Calculations on chalcopyrite CuInSe2 [I-42d] with PBEsol yield a lattice constant a of 5.758 Å, a lattice constant c of 11.59 Å, a density of 5.814 g/cm³, a mean distance to the nearest neighbour of 2.447 Å and a shortest distance between two atoms of 2.391 Å. In the lab, CuInSe2 (I-42d) shows a = 5.784, c = 11.622 Å (300 K, powder X-ray diffraction) and a density of 5.65 g/cm³ (chalcopyrite).

With r2SCAN, we obtain for Se<sub>P</sub> (site 5 of 6) in In<sub>4</sub>Ga<sub>3</sub>P<sub>6</sub>As [Cm] (1 in 12) a lattice constant a of 17.75 Å, a lattice constant b of 4.120 Å, a lattice constant c of 9.962 Å, a mean distance from the doped site to its 4 nearest neighbours of 2.653 Å and a change in volume per atom of 1.966 %.

Calculations on ordered Cd<sub>0.5</sub>Mg<sub>0.5</sub>WO<sub>4</sub> [P2] with PBE yield a lattice constant a of 4.906 Å, a lattice constant b of 5.893 Å and a lattice constant c of 5.073 Å.

Calculations on ThGeTe [I4/mmm] with r2SCAN yield a lattice constant a of 4.227 Å, a lattice constant c of 18.42 Å, a density of 8.723 g/cm³, a mean distance to the nearest neighbour of 3.103 Å and a shortest distance between two atoms of 2.989 Å. Measurements on ThGeTe (tetragonal) find a density of 8.97 g/cm³ (powder, X-ray density).

With PBE, we obtain for Ga substituting for Zn in MgZn3Te4 [P-43m] (16.7% Ga) a lattice constant a of 6.319 Å, a mean distance from the doped site to its 4 nearest neighbours of 2.803 Å and a change in volume per atom of 2.593 %.

Calculations on NbCo<sub>2</sub>SbS<sub>2</sub> [Pmn2<sub>1</sub>] with PBEsol yield a lattice constant a of 3.625 Å, a lattice constant b of 9.299 Å, a lattice constant c of 5.658 Å, a density of 6.907 g/cm³, a mean distance to the nearest neighbour of 2.309 Å and a shortest distance between two atoms of 2.264 Å.

Calculations on V<sub>3</sub>Ga [Cmmm] with PBE yield a lattice constant a of 3.194 Å, a lattice constant b of 4.111 Å, a lattice constant c of 8.441 Å, a density of 6.667 g/cm³, a mean distance to the nearest neighbour of 2.603 Å and a shortest distance between two atoms of 2.603 Å. In experiments on V3Ga (A15 (Cr3Si type), Pm-3n), the density is 6.6 g/cm³.

With PBE+D3(BJ), we obtain for ordered W<sub>0.5</sub>Mo<sub>0.5</sub>SeTe [P3m1] a lattice constant a of 3.382 Å and a lattice constant c of 13.23 Å.

With PBEsol, we obtain for Mo<sub>Nb</sub> in C11b NbSi<sub>2</sub> (1 in 9) a lattice constant a of 3.248 Å, a lattice constant c of 8.150 Å, a mean distance from the doped site to its 10 nearest neighbours of 2.655 Å and a change in volume per atom of -0.930 %.

Calculations on Bi<sub>3</sub>SbSeTe<sub>5</sub> [P1] with PBE+D3(BJ) yield a lattice constant a of 4.317 Å, a lattice constant b of 7.463 Å, a lattice constant c of 10.40 Å, a density of 7.481 g/cm³, a mean distance to the nearest neighbour of 3.006 Å and a mean distance from Se to its 3 nearest neighbours of 2.900 Å.

With PBE+D3(BJ), we obtain for N<sub>S</sub> in BiSbSTe<sub>2</sub> [R3m] (1 in 7) a lattice constant a of 4.155 Å, a lattice constant c of 29.17 Å, a mean distance from the doped site to its 6 nearest neighbours of 2.777 Å and a change in volume per atom of -1.699 %.

With PBEsol, we obtain for Sb substituting for Ge in Pt2GeSi [Pmc21] (1 in 8) a lattice constant a of 3.686 Å, a lattice constant b of 6.034 Å, a lattice constant c of 5.698 Å, a mean distance from the doped site to its 8 nearest neighbours of 2.755 Å and a change in volume per atom of 1.831 %.

Calculations on PdAu [R-3m] with PBEsol yield a lattice constant a of 2.820 Å, a lattice constant c of 13.71 Å, a density of 16.00 g/cm³, a mean distance to the nearest neighbour of 2.806 Å and a shortest distance between two atoms of 2.806 Å.

With PBE, we obtain for Ti<sub>Nb</sub> in ordered KTa<sub>0.5</sub>Nb<sub>0.5</sub>O<sub>3</sub> [R3m] (1 in 4) a lattice constant a of 5.705 Å, a lattice constant c of 14.00 Å, a mean distance from the doped site to its 6 nearest neighbours of 2.034 Å and a change in volume per atom of -0.620 %.

With PBE+D3(BJ), we obtain for MoSSe [P-3m1] a lattice constant a of 3.211 Å, a lattice constant c of 12.40 Å, a density of 6.211 g/cm³, a mean distance to the nearest neighbour of 2.444 Å and a mean spacing of the layers of 6.199 Å.

Calculations on ordered Ge<sub>0.75</sub>Si<sub>0.25</sub> [Cm] with PBEsol yield a lattice constant a of 14.75 Å, a lattice constant b of 3.963 Å and a lattice constant c of 9.454 Å.